DFT results

When SnInAg2Nd2 (P3m1) is calculated with r2SCAN+rVV10, the volume is 25 Å³ per atom.
When SnAuCu (I4/mmm) is calculated with r²SCAN, the volume is 18 Å³ per atom.
We ran r2SCAN+U on WHf7Cr8F48 (I4/mmm) and found that its volume is 17 Å³ per atom.
When RuB4 (Pnnm) is calculated with r2SCAN+rVV10, the volume is 8 Å³ per atom.
We ran r²SCAN on HgZnSe2 (I-42d) and found that its volume is 26 Å³ per atom.
We ran r²SCAN on Y2IrO6 (P321) and found that its volume is 14 Å³ per atom.
When InMgCu2Se4 (I-4) is calculated with r²SCAN, the volume is 24 Å³ per atom.
We ran r²SCAN on GaSbO4 (Cmmm) and found that its volume is 11 Å³ per atom.
When ordered Mg0.6Hg0.4Se (Imm2) is calculated with r2SCAN+rVV10, the volume is 27 Å³ per atom.
When BaCu2Sb2 (I4/mmm) is calculated with r²SCAN, the volume is 24 Å³ per atom.
When Hf3CeO8 (P-1) is calculated with HSE06, the volume is 12 Å³ per atom.
When Ge3Te4 (R-3m) is calculated with optB88-vdW, the volume is 28 Å³ per atom.
When Al2FeO4 (I4_1/amd) is calculated with r²SCAN, the volume is 10 Å³ per atom. In experiments on Al2FeO4 (Fd-3m), the volume is 9.69 Å³/atom (diffraction).
When IrCa2 (I4/mcm) is calculated with r²SCAN, the volume is 25 Å³ per atom.
When TaLi7O6 (P1) is calculated with r²SCAN, the volume is 9 Å³ per atom.
We ran PBEsol on L12 Ni3Ge and found that its volume is 11 Å³ per atom.
We ran r²SCAN on MnNi3Ga (C2/m) and found that its volume is 12 Å³ per atom.
We ran r2SCAN+rVV10 on Mn2Ni (I4/mmm) and found that its volume is 13 Å³ per atom.
When thortveitite-type V2Zn2O7 is calculated with r2SCAN+rVV10, the volume is 12 Å³ per atom. When it is measured, the volume is 12.71 Å³/atom (diffraction).
We ran r2SCAN+rVV10 on CdCu2SiSe4 (I-42m) and found that its volume is 22 Å³ per atom.
We ran r²SCAN on Li3NdSe3 (R-3) and found that its volume is 23 Å³ per atom.
When ZnCd2Te3 (Imm2) is calculated with r²SCAN, the volume is 33 Å³ per atom.
We ran r²SCAN on MnCa4O6 (R-3c) and found that its volume is 12 Å³ per atom.
When BaSi2B2O8 (Pnma) is calculated with r²SCAN, the volume is 12 Å³ per atom. In experiments on it, the volume is 11.57 Å³/atom (diffraction).